Computed values

Task: estimate the PET-OMat-S+D3(BJ) (machine-learned potential) result for C4H5F3O3 in P-1 (at 4.5 GPa).
Answer: volume 8.2 Å³/atom
Experiment gives C4H5F3O3 (P-1) at ambient pressure a volume of 9.98 Å³/atom (100 K, diffraction).